DFT results

1. Sn2Te3 [R-3m]: r2SCANh volume per atom 33 Å^3/atom
2. Ba3Cr2MoO9 [P63/mmc]: r²SCAN volume per atom 13 Å^3/atom
3. Cu2CdSiTe2Se2 [C2]: r²SCAN volume per atom 25 Å^3/atom
4. LaMgRu [C2/m]: r²SCAN volume per atom 24 Å^3/atom
5. LuFe10Si2 [Immm]: r²SCAN volume per atom 13 Å^3/atom
6. Ag18Bi5TaSe18 [P1]: r2SCAN+rVV10 volume per atom 24 Å^3/atom
7. trirutile zinc antimonate: HSE06 volume per atom 11 Å^3/atom; vs lab value: volume = 11.19 Å³/atom (diffraction)
8. Na2SnO2 [P-1]: r2SCAN+rVV10 volume per atom 16 Å^3/atom
9. ZrZnGe2 [P4/nmm]: r²SCAN volume per atom 17 Å^3/atom
10. kesterite silver zinc tin sulfide: r²SCAN volume per atom 23 Å^3/atom
11. ZnHfO3 [R3c]: r²SCAN volume per atom 12 Å^3/atom
12. ZrNb3In2C2 [P3m1]: r²SCAN volume per atom 16 Å^3/atom
13. Ti2VMo2 [R-3m]: r²SCAN volume per atom 15 Å^3/atom
14. SrCd2As2 [P-3m1]: r²SCAN volume per atom 26 Å^3/atom
15. Pb27RhTi2O33 [P1]: r2SCAN+rVV10 volume per atom 18 Å^3/atom
16. TlAg2GaTe4 [I-4]: HSE06+D3 volume per atom 31 Å^3/atom